DFT results

| Formula | Space group | Case | Functional | Remark | Result | experiment |
|---|---|---|---|---|---|---|
| MgNiO2 | R-3m | - | DFT (PBEsol) | - | D_calc 5.258 g/cm3; average nearest-neighbor distance ⟨dNN⟩ 2.086 Å; length of lattice vector a 2.979 Å; c lattice constant 14.17 Å; avg. NN distance at the Mg site (6 neighbors) 2.086 Å | - |
| NaSbO3 | Pm-3m | - | r2SCAN meta-GGA | without LO-TO splitting | highest-frequency Γ mode without LO–TO splitting 775 cm⁻¹ | - |
| Mg2ZnO3 | C2/m | -3% biaxial strain in the (001) plane, other dimensions held | DFT (PBEsol) | doubtful | hole eff. mass (directional harmonic avg.) 1.408 m_e | - |
| AlB3N4 | Imm2 | at 2 GPa | PBE+D3(BJ) | - | theoretical VBM–CBM gap 2.2 eV | - |
| rhombohedral Ni3S2 | - | -3% biaxial strain in the (0001) plane | rev-vdW-DF2 | - | average DOS within approximately ±0.2 eV of the Fermi level 0.404 states/eV per atom; E_strain 23.98 meV atom⁻¹; average in-plane normal stress (+ tensile, − compressive) -9.903 GPa | - |
| skutterudite RhSb3 | - | - | PET-OMAD-S (machine-learned potential) | - | mean atomic volume 25 Å³/atom | volume = 24.59 Å³/atom (diffraction) |
| Pb3C5 | Cm | - | DFT (PBEsol) | - | average DOS within approximately ±0.2 eV of the Fermi level 0.222 states/eV per atom | - |
| Co2Ni | P-3m1 | - | PET-OMat-S (machine-learned potential) | - | formation energy 0.0 eV per atom | - |
| CuSbS2 | R3m | at 8 GPa | vdW-DF2 | doubtful: it relaxed to a cell whose proportions differ from the given one's by over 8% | average DOS within approximately ±0.2 eV of the Fermi level 0.537 states/eV per atom; mean Fermi speed 4.219 10⁵ m/s | - |
| AlGaIn2S6 | R3 | - | DFT (PBE) | - | length of lattice vector a 6.408 Å; c lattice constant 17.18 Å; D_calc 4.231 g/cm3; average nearest-neighbor distance ⟨dNN⟩ 2.441 Å; shortest Ga–X distance (X in the first shell) 2.415 Å; longest Ga–neighbour distance in the first coordination sphere 2.659 Å | - |
| SiGe5P8 | Pm | - | r2SCAN meta-GGA | - | mean atomic volume 23 Å³/atom | - |
| olivine-type NiLiPO4 | - | - | PBE+U | - | length of lattice vector a 10.15 Å; cell length b 5.914 Å; c lattice constant 4.719 Å | a = 10.033, b = 5.857, c = 4.679 Å (powder X-ray diffraction, on the paper's own axes) |
| ZrSSe | - | sheet | HSE06@PBE | - | theoretical VBM–CBM gap 1.6 eV | - |
| PtCs2I6 | Fm-3m | +2.4% biaxial strain in the (111) plane, other dimensions held | r2SCAN+rVV10 | - | E_strain 4.267 meV atom⁻¹; average in-plane normal stress (+ tensile, − compressive) 0.680 GPa | - |
| PdTeSe | P3m1 | +2% biaxial strain in the (11-20) plane | rev-vdW-DF2 | - | theoretical VBM–CBM gap 0.0 eV | - |
| Zn4SSe2Te | Pmm2 | +2% uniaxial strain along [100] | DFT (PBEsol) | - | mean atomic volume 23 Å³/atom | - |
| calcite-type ScBO3 | - | - | DFT (PBEsol) | - | static εr 14 | - |
| Ga4In3N7 | R3m | - | PET-OMAD-S (machine-learned potential) | - | bulk modulus B 152 GPa | - |
| anatase (TiO2) | - | - | TPSS | - | theoretical VBM–CBM gap 2.2 eV | band gap = 3.2 eV (anatase, bulk) |
| RbTaO3 | Pm-3m | - | DFT (PBE) | - | D_calc 7.747 g/cm3; average nearest-neighbor distance ⟨dNN⟩ 2.203 Å; length of lattice vector a 4.069 Å; shortest interatomic distance involving Ta 2.035 Å | a = 4.041 Å (300 K, synchrotron powder XRD) |
| SnFeCu2Se4 | I-42m | +1.5% biaxial strain in the (001) plane | DFT-LDA | - | average DOS within approximately ±0.4 eV of the Fermi level 0.487 states/eV per atom; largest on-site spin moment 2.889 μ_B | - |
| Ag6YSc | R-3m | - | DFT (PBEsol) | - | mean atomic volume 19 Å³/atom | - |
| 2H-WSe2 | P63/mmc | -3% uniaxial strain along [0001] | PBE+D3(BJ) | - | lowest zone-centre optic mode frequency (negative when imaginary) 32.64 cm⁻¹; mean electronic dielectric constant ε∞ 13.85; n∞ (orientational average) 3.721 | unstrained WSe2 (P63/mmc): refractive index = 4.5 |
| AgNaO | F-43m | - | WC | - | relative energy E_rel (reference: I4/mmm structure) 271.2 meV atom⁻¹ | - |
| MnCoCu2O4 | I-4m2 | +0.5% biaxial strain in the (001) plane | DFT (PBEsol) | - | largest on-site spin moment 3.578 μ_B; E_strain 0.397 meV atom⁻¹; average in-plane normal stress (+ tensile, − compressive) 1.506 GPa | - |
| CuAgNi2 | Fm-3m | - | DFT (PBEsol) | - | D_calc 9.809 g/cm3; average nearest-neighbor distance ⟨dNN⟩ 2.513 Å; length of lattice vector a 5.804 Å; avg. NN distance at the Ni site (8 neighbors) 2.513 Å | - |
| NiMnP2 | P-3m1 | - | DFT (PBE) | - | average DOS within approximately ±0.2 eV of the Fermi level 0.504 states/eV per atom; degree of spin polarisation around EF -2.45 %; largest on-site spin moment 1.994 μ_B | - |
| ZnCd2Se3 | I-4m2 | - | DFT (PBE) | - | theoretical minimum vertical band gap 0.603 eV | ZnCd2Se3 (alloy, P63mc): band gap = 1.99 eV (295 K, photoluminescence) |
| PbHgS2 | R-3m | - | DFT (PBEsol) | doubtful: the cell is unstable against strain in DFT | c11 88.68 GPa; c12 68.45 GPa; c13 55.62 GPa; c33 90.35 GPa; c44 6.68 GPa | - |
| Ti2VHfO8 | Cmm2 | -1% biaxial strain in the (100) plane | DFT (PBEsol) | - | mean atomic volume 11 Å³/atom | - |
| Ti2InKO6 | I-42m | at 4 GPa | PW91 | - | electron band mass 0.47 m_e | - |
| AlYScN3 | Imm2 | - | DFT-LDA | - | mean atomic volume 11 Å³/atom | - |